Calculated properties

CoNi<sub>2</sub>Zn in I4/mmm, #139
functional: PBEsol
density of states within about 0.4 eV of the Fermi level: 1.112 states/eV per atom
spin polarisation near the Fermi level: -57.43 %
largest spin moment on one atom: 1.525 μB

Sr<sub>2</sub>Fe<sub>3</sub>O<sub>3</sub>S<sub>2</sub> in Pbam, #55, chlorine-on-sulfur substitution, 1 of 8 replaced
functional: HSE06
substitution energy: 0.8 eV

Li<sub>2</sub>SrPH in Cmcm, #63
functional: PBEsol
formation energy: -0.8 eV per atom

Ba<sub>2</sub>MgGa<sub>4</sub>Al<sub>3</sub> in C222, #21, lead-on-gallium substitution (site 3 of 3), 1 of 12 replaced
functional: r2SCAN+rVV10+SOC
remark: doubtful: it includes the strain energy of another functional's geometry
substitution energy: 0.1 eV

ScZnRhO<sub>4</sub> in Imma, #74
functional: r²SCAN
lattice constant a: 6.128 Å
lattice constant b: 6.156 Å
lattice constant c: 8.406 Å

Rb<sub>2</sub>CdPb in Cmcm, #63, neutral vacancy on the lead sublattice, relative to the pure elements, supercell of 32 atoms
functional: r2SCAN+rVV10
remark: doubtful: it includes the strain energy of another functional's geometry
formation energy: 1.8 eV

AgAlSiSe<sub>4</sub> in I-4, #82, mercury-on-silver substitution, 1 of 5 replaced
functional: PET-OMat-S (machine-learned potential)
substitution energy: 0.6 eV

BaHAt in P4/nmm, #129, neutral vacancy on the barium sublattice, relative to the pure elements, supercell of 24 atoms
functional: r²SCAN
formation energy: 7.2 eV

BaCaPt(100) slab in P4/nmm, #129, 9.4 Å thick film
functional: r2SCAN+rVV10
work function: 2.6 eV

Ge3SiC4 in P-6m2
functional: r2SCAN+D3(BJ)
lattice constant a: 3.179 Å
lattice constant c: 13.83 Å

Ti<sub>6</sub>Co<sub>7</sub>(10-11) slab in R-3m, #166, 4.0 Å thick film
functional: PBEsol
surface energy: 2.8 J/m²

Cr2ZnC in P63/mmc, neutral Zn vacancy, 32-atom cell
functional: BLYP
density of states within about 0.4 eV of the Fermi level: 0.937 states/eV per atom
spin polarisation near the Fermi level: 1.40 %

RbLiPdF<sub>6</sub>(11-20) slab in P312, #149, 10.5 Å thick film
functional: r²SCAN
surface energy: 0.9 J/m²

BaRuO<sub>3</sub> in P6<sub>3</sub>mc, #186, fluorine-on-oxygen substitution, 8.33% F-doped
functional: vdW-DF2
remark: doubtful: the cells may differ in a second way, such as a distortion that only some of them made, so their differences needn't come from the stated change
density of states within about 0.4 eV of the Fermi level: 0.549 states/eV per atom

MgSc<sub>2</sub>Pd<sub>3</sub>(110) slab in P4/mmm, #123, 9.3 Å thick film
functional: r2SCAN+rVV10
work function: 3.9 eV

B2 WMo in Pm-3m, Nb substituting for W, 6.25% Nb
functional: PBEsol
density of states within about 0.4 eV of the Fermi level: 0.533 states/eV per atom

Hf<sub>3</sub>Ti<sub>3</sub>Ni<sub>4</sub>Zn<sub>2</sub> in I4/mmm, #139
functional: GAM
remark: doubtful: it includes the strain energy of another functional's geometry
formation energy: -0.2 eV per atom

Si<sub>4</sub>As<sub>3</sub>NO<sub>2</sub> in P1, #1
functional: r²SCAN
volume: 18 Å³ per atom

Rh4NiIn5 in P4/mmm, (101) surface, 9.2 Å film
functional: PBEsol
density of states within about 0.2 eV of the Fermi level: 0.633 states/eV per atom

HfRuFeGa(110) slab in F-43m, #216, 8.6 Å thick film
functional: r²SCAN
work function: 4.4 eV

Na<sub>4</sub>NiPdCr<sub>2</sub>F<sub>14</sub> in C2/m, #12
functional: PBEsol
formation energy: -2.4 eV per atom

Ir<sub>2</sub>CuO<sub>6</sub> in P4<sub>2</sub>/mnm, #136
functional: PBEsol
bulk modulus: 242 GPa

rhabdophane-type LaPO<sub>4</sub>, silicon-on-phosphorus substitution, 1 of 6 replaced
functional: DD-r2SCANH
calculated widest gap near the Fermi level: 6.221 eV
calculated gap between filled and empty levels: 2.442 eV
net spin moment of the cell: 1 μB
largest spin moment on one atom: 0.239 μB
observed: undoped LaPO4 (P21/c): optical gap 8.0 eV (host exciton creation energy near 10 K)

Cu3Au-type CrPt<sub>3</sub>, nickel-on-platinum substitution, 1 of 24 replaced
functional: r²SCAN
substitution energy: 0.2 eV